First-principles data

| Crystal | Symmetry | Case | Theory | V/N [Å^3/atom] | experiment |
|---|---|---|---|---|---|
| Al1 As4 Ga1 In2 | #25 | -0.8% (100) biaxial strain | PBE+D4 | 25 | - |
| Ni5 Pd2 Pt1 Si8 | #6 | -4.5% (100) biaxial strain | PET-OMat-S (machine-learned potential) | 13 | - |
| Ge2 Hf1 O8 Zr1 | #25 | at a pressure of 2 GPa | PBE+D3(BJ) | 11 | - |
| Ag2 Al1 Co1 | #123 | - | PET-OMAD-S (machine-learned potential) | 14 | - |
| ordered Zr$_{0.25}$Ti$_{0.75}$O$_{2}$ | #21 | - | PET-MAD-S 1.6+D3(BJ) (machine-learned potential) | 12 | - |
| Mn2V4O13 | Fmmm | - | PBE+U | 13 | - |
| Ca1 O6 Pb1 Sn2 | #123 | - | SevenNet-0+D3(BJ) (machine-learned potential) | 13 | - |
| Hg1 S1 Se1 Zn1 | #160 | uniaxially strained by -1% along [11$\bar{2}$0] | MACE-MPA-0 (machine-learned potential) | 25 | - |
| CaF2 | Fm-3m | -0.5% biaxial strain in the (001) plane | PET-MAD-S 1.6+D3(BJ) (machine-learned potential) | 13 | unstrained CaF2 (Fm-3m): volume 13.59 Å³/atom (diffraction) |
| C3 Si5 | #38 | - | MACE-MPA-0 (machine-learned potential) | 13 | - |
| O9 Pb3 Ti2 Zr1 | #6 | +2.4% (001) biaxial strain | MACE-MPA-0+D3(BJ) (machine-learned potential) | 14 | - |
| C2Si3 | Imm2 | - | DFT-r2SCAN | 12 | - |
| Ga3AlNAs3 | Pm | - | SevenNet-0 (machine-learned potential) | 20 | - |
| Al1 Li1 O6 Sn2 | #25 | - | DFT-PBE | 13 | - |
| As3 Ga2 In2 Sb1 | #160 | - | DFT-PBE | 28 | - |
| Ge1 O2 | #141 | - | DFT-PBE | 11 | Ge1 O2 (P42/mnm): volume 9.26 Å³/atom (diffraction) |
| ordered Sc$_{0.75}$In$_{0.25}$N | #166 | - | PET-MAD-S 1.6 (machine-learned potential) | 12 | - |
| ordered GaTe$_{0.5}$Se$_{0.5}$ | #156 | P3m1-type order, 40% pairs of dissimilar atoms | PBE+D3(BJ) | 27 | - |
| Hf1 Pb3 S9 Ti2 | #65 | - | SevenNet-l3i5 (machine-learned potential) | 23 | - |
| F2 H1 P1 | #19 | +2% (001) biaxial strain | rev-vdW-DF2 | 14 | - |
| MgZnO2 | R-3m | - | DFT-r2SCAN | 10 | - |
| BaSrPbSnO6 | I-4 | - | DFT-PBE | 15 | - |
| Ir1 Pd3 Si4 | #6 | uniaxially strained by +3% along [001] | MACE-MPA-0 (machine-learned potential) | 15 | - |
| GeSi3O8 | C2 | at 9 GPa | DFT-PBEsol | 11 | - |
| O6 Pb2 Sn1 Ti1 | #38 | - | MACE-MPA-0 (machine-learned potential) | 14 | - |
| B8 AlP | - | at 2 GPa, starting from the NiAs-type structure | rev-vdW-DF2 | 16 | - |
| rock-salt CdS | Fm-3m | - | DFT-r2SCAN | 20 | CdS (F-43m): volume 24.81 Å³/atom (diffraction) |
| Ce2 Ni1 Si3 | #187 | - | DFT-PBEsol | 18 | - |
| Co1 Fe2 Ni1 | #187 | - | DFT-PBE | 11 | - |
| cubic SrTiO3 | Pm-3m | +2% uniaxial strain along [110] | rigid-ion Morse (force field) | 12 | unstrained SrTiO3 (Pm-3m): volume 11.85 Å³/atom (diffraction) |
| Ba2 O16 Zr7 | #148 | - | MACE-MPA-0 (machine-learned potential) | 14 | - |
| alpha-quartz SiO$_{2}$ | #154 | - | BKS (force field) | 13 | volume 12.55 Å³/atom (diffraction) |